DFT results

## Ag2CaS2 (I41/amd)
hybrid DFT (HSE06) results
theoretical direct band gap: 2.807 eV

## Al3Ga2InN6 (P3m1)
HISS+SOC results
theoretical direct band gap: 3.493 eV

## Al2MgO6Ti (R3), [0001] axis strained uniaxially by -3.6%
hybrid DFT (HSE06) results
theoretical direct band gap: 5.139 eV
energy relative to the unstrained structure: 12.54 meV per atom
applied uniaxial stress (σ > 0 for tension): -11.99 GPa

## LuRb2SbTe4 (P2/m)
optB86b-vdW results
theoretical direct band gap: 1.263 eV

## Cu3PS4 (P-43m), on the lattice of Cu3PSe4
hybrid DFT (HSE06) results
remark: doubtful
theoretical direct band gap: 1.623 eV

## Ag3AuS2 (R32)
DFT-PBEsol results
theoretical direct band gap: 1.444 eV

## Al2Te5 (I4/m)
LAK results
theoretical direct band gap: 1.796 eV

## tetragonal strontium hafnate (I4/mcm), (110) plane strained biaxially by +0.75%
DFT (r2SCAN) results
theoretical direct band gap: 4.647 eV
experimental value: SrHfO3 (Pnma): band gap 6.1 eV (film, spectroscopic ellipsometry)

## Ga4AlP3As2 (R3m), +3% biaxial strain in the (10-10) plane, other dimensions held
DFT (LDA) results
theoretical direct band gap: 0.641 eV

## bismuth oxyselenide (I4/mmm), at a pressure of 2.5 GPa
PBE0 results
theoretical direct band gap: 2.943 eV

## Cd2Mg3S3Se2 (Imm2)
hybrid DFT (HSE06) results
theoretical direct band gap: 2.803 eV
mh* (harmonic average over directions): 0.547 mₑ

## ordered Sn0.125Ge0.25Si0.625 (P-42m)
DFT-PBEsol results
remark: doubtful: the gap is so narrow that the bands may be crossed or inverted
theoretical direct band gap: 0.054 eV

## ordered ZnS0.25Se0.75 (P3m1), (0001) plane strained biaxially by -1.5%, remaining dimensions unchanged
GW (G0W0 from HSE06) results
theoretical direct band gap: 3.118 eV

## CaLa2ZrO6 (R3)
hybrid DFT (HSE06) results
theoretical direct band gap: 6.130 eV

## In2AlGaB2As6 (P1), on the lattice of In2AlGaB2P6
hybrid DFT (HSE06) results
theoretical direct band gap: 1.084 eV

## AgBiOSe (P4/nmm)
MN12-SX results
theoretical direct band gap: 1.376 eV

## calcium nitride hydride (P-3m1)
DD-r2SCANH results
theoretical direct band gap: 3.204 eV

## CaClI (C2/m), +3% strain along the [001] axis, no transverse cell relaxation
GW (G0W0 from HSE06) results
theoretical direct band gap: 6.632 eV

## CuLiSc2Se4 (I-42m), strained +5.4% in shear between [100] and [001]
rev-vdW-DF2 results
theoretical direct band gap: 1.499 eV

## Cd3MgSeTe3 (R3m)
DFT (r2SCAN) results
theoretical direct band gap: 1.323 eV

## hexabromodisilane (R-3)
HSE06+D3 results
theoretical direct band gap: 5.365 eV

## Sr2AgCuSe4 (C2/m)
HSE12 results
theoretical direct band gap: 1.254 eV

## Hg2MgTe3 (Imm2), at a pressure of 2 GPa
LDA (VWN) results
theoretical direct band gap: 0.156 eV

## Mg2CdZnTe4 (Cm), -1.5% uniaxial strain along [010]
DFT-PBEsol results
theoretical direct band gap: 1.345 eV